Calculated properties

Task: estimate the HSE06 hybrid DFT result for the (010) surface of LaSbP2 (Cm) (11.9 Å film) (remark: doubtful: the cells may differ in a second way, such as a distortion that only some of them made, so their differences needn't come from the stated change).
Answer: calculated lowest direct band-gap energy E_dir 0.485 eV

Q: What does HSE06 hybrid DFT give for Bi2SO6 (#15)?
A: The calculated lowest direct band-gap energy E_dir is 4.473 eV.

Q: What does HSE06 hybrid DFT give for B5SbAs4 (#160)?
A: The calculated lowest direct band-gap energy E_dir is 2.476 eV.

Q: What does HISS give for beta-TeO3?
A: The calculated lowest direct band-gap energy E_dir is 3.857 eV.

Q: What does HSE12 give for Mo2SeTe3 (#10)?
A: The calculated lowest direct band-gap energy E_dir is 1.479 eV.

Experimentally, AgGaS2 (Pna21) has a band gap of 2.7 eV (nanostructure, 295 K, optical absorption).
Q: What does HISS give for the (010) surface of AgGaS2 (Pna21) (11.9 Å film)?
A: The calculated lowest direct band-gap energy E_dir is 3.223 eV.

Task: estimate the optB88-vdW result for a (010) film of LaPTe (about 8 Å thick (on the ordered crystal's own axes)) (remark: doubtful: the gap is so narrow that the bands may be crossed or inverted).
Answer: calculated lowest direct band-gap energy E_dir 0.142 eV

Q: What does HSE06 hybrid DFT give for TiBaS4 (#15)?
A: The calculated lowest direct band-gap energy E_dir is 2.467 eV.

Q: What does HISS give for AgYSrSTe2 (#63)?
A: The calculated lowest direct band-gap energy E_dir is 2.408 eV and the hole effective mass (harmonic mean over directions) is 0.400 m₀.

Q: What does HSE06 hybrid DFT give for a TaSr2N3(001) slab (#15) (6.2 Å slab)?
A: The calculated lowest direct band-gap energy E_dir is 2.338 eV.

Task: estimate the DFT (PBEsol) result for a (010)-oriented slab of TiSiO4 (thickness ≈ 9 Å, indices referred to the ordered cell, S substituted for the outermost O).
Answer: calculated lowest direct band-gap energy E_dir 0.802 eV

Q: What does HSE06+D3(BJ) give for a 2D form of Sb4S3Te3 (#10) (3-layer) (remark: doubtful: the cells may differ in a second way, such as a distortion that only some of them made, so their differences needn't come from the stated change)?
A: The calculated lowest direct band-gap energy E_dir is 0.363 eV.